tetragonal Al₃PAs₂ (I4̄m2, tetragonal) (+2% biaxial strain in the (001) plane) was studied in TPSS, where its V/N equals 22.8 Å³/atom.

trigonal Re₂STe₃ (P3̄m1, trigonal) was studied in r2SCAN meta-GGA, where its DOS near E_F (about ±0.4 eV) equals 0.791 states/eV per atom.

Within AM05, rhombohedral Sc₂SeTe (R3̄m, rhombohedral) is found to have a DOS near E_F (about ±0.2 eV) of 0.557 states/eV per atom and an average band velocity magnitude at E_F of 3.311 10⁵ m/s.

As measured, La2Ti2O7 (P21) has a volume of 12.65 Å³/atom (diffraction). Within GGA-PBEsol, monoclinic La₂Ti₂O₇ (C2/m, monoclinic) is found to have a V/N of 16.2 Å³/atom.

Within r2SCAN meta-GGA, rhombohedral MgCdZn₃S₅ (R3m, rhombohedral) (remark: without LO-TO splitting) is found to have a highest phonon wavenumber at q = 0 (without LO–TO splitting) of 395 cm⁻¹.

Within GGA-PBEsol, monoclinic RaO₂ (C2/m, monoclinic) is found to have a static k value of 14.8.

Within r²SCAN+D4, monoclinic Rb₃GaP₂O₈ (C2/m, monoclinic) (remark: doubtful: it includes the strain energy of another functional's geometry) is found to have a formation enthalpy of -2.43 eV atom⁻¹.

Within HSE06 hybrid DFT, GeSi2 (I41/amd) (+2% uniaxial strain along [100]) is found to have a theoretical lowest direct band-gap energy E_dir of 0.896 eV.

rhombohedral La₂AgC (R3̄m, rhombohedral) (on the lattice of Y2AgC) was studied in r2SCAN meta-GGA, where its resistivity–mean free path product in the basal plane equals 12.67 10⁻¹⁶ Ω m² and its (ρλ)_c equals 47.77 10⁻¹⁶ Ω m².

Ba2GeO4 (Ama2) (on the lattice of Sr2GeO4) was studied in PBE0, where its theoretical band-gap energy equals 6.38 eV.

In the lab, Hg0.8Cd0.2Te (alloy, F-43m) shows a highest zone-centre phonon of 154.2 cm⁻¹ (film, 30 K, far-infrared reflectivity). tetragonal CdHg₄Te₅ (I4̄, tetragonal) was studied in r2SCAN meta-GGA (remark: without LO-TO splitting), where its highest phonon wavenumber at q = 0 (without LO–TO splitting) equals 145 cm⁻¹.

Within PET-OMAD-S (machine-learned potential), orthorhombic In₃AlAs₂Sb₂ (Fmm2, orthorhombic) is found to have a V/N of 29.8 Å³/atom.

Within GGA-PBEsol, trigonal Cd₃HgS₂Te₂ (P3m1, trigonal) (-1% uniaxial strain along [0001]) (remark: without LO-TO splitting) is found to have a highest phonon wavenumber at q = 0 (without LO–TO splitting) of 275 cm⁻¹.

tetragonal SrFeRhP₂ (I4̄m2, tetragonal) was studied in MACE-MPA-0 (machine-learned potential), where its second-order elastic constant C44 equals 21.08 GPa, its Voigt-Reuss-Hill Poisson ratio ν_VRH equals 0.315, its longitudinal wave speed c_L in a polycrystal equals 4.744 km s⁻¹, its aggregate shear-wave velocity V_S equals 2.463 km s⁻¹ and its Debye characteristic temperature from elastic data equals 314.8 K.

trigonal MgZn₂O₃ (P3m1, trigonal) (+4.5% biaxial strain in the (0001) plane, other dimensions held) was studied in r2SCAN meta-GGA, where its average nearest-neighbor distance equals 2.012 Å, its minimum first-shell coordination distance d_min of O equals 2.011 Å and its maximum first-shell bond length around oxygen equals 2.048 Å.

In the lab, Si0.5Ge0.5 (diamond-type random alloy, Fd-3m) shows a highest zone-centre phonon of 490 cm⁻¹ (film, 300 K, Raman scattering). SiGe (P63mc) was studied in DFT-LDA (remark: without LO-TO splitting), where its highest phonon wavenumber at q = 0 (without LO–TO splitting) equals 418 cm⁻¹.

Within PBEsol+D3(BJ), Ca3S2Te (P-3m1) is found to have a hole effective mass (harmonic mean over directions) of 0.411 m_e, a Voigt–Reuss–Hill shear modulus of 38.59 GPa, a Hill Young's modulus E_H of 94.80 GPa, a second-order elastic constant C11 of 106.0 GPa and a second-order elastic constant C12 of 28.59 GPa.

rhombohedral Ga₃AlP₃Sb (R3m, rhombohedral) was studied in SG4, where its formation enthalpy equals -0.26 eV atom⁻¹.

orthorhombic MgCdSSe (Pmm2, orthorhombic) (+0.8% biaxial strain in the (010) plane) was studied in DD-RSH-CAM, where its theoretical lowest direct band-gap energy E_dir equals 3.137 eV.

Within r2SCAN meta-GGA, monoclinic AlB₃N₃P (Cm, monoclinic) is found to have a formation enthalpy of -0.76 eV atom⁻¹.

Within PET-MAD-S 1.6 (machine-learned potential), monoclinic AgHg₂TlSe₂S₂ (Cm, monoclinic) is found to have a formation enthalpy of -0.23 eV atom⁻¹.

tetragonal Sr₂SiO₄ (I4/mmm, tetragonal) was studied in DFT-LDA, where its hole effective mass (harmonic mean over directions) equals 1.128 m_e.

Within GGA-PBEsol, trigonal GaAl₂N₃ (P3̄m1, trigonal) (+1% uniaxial strain along [11-20]) is found to have a strain energy per atom of 1.191 meV/atom and an applied uniaxial stress (σ > 0 for tension) of 4.702 GPa.

Within SevenNet-l3i5 (machine-learned potential), Ir5Pt (P4/mmm) is found to have a second-order elastic constant C44 of 119.7 GPa, a Voigt-Reuss-Hill Poisson ratio ν_VRH of 0.359, a longitudinal wave speed c_L in a polycrystal of 4.578 km s⁻¹, an aggregate shear-wave velocity V_S of 2.147 km s⁻¹ and a Debye characteristic temperature from elastic data of 293.0 K.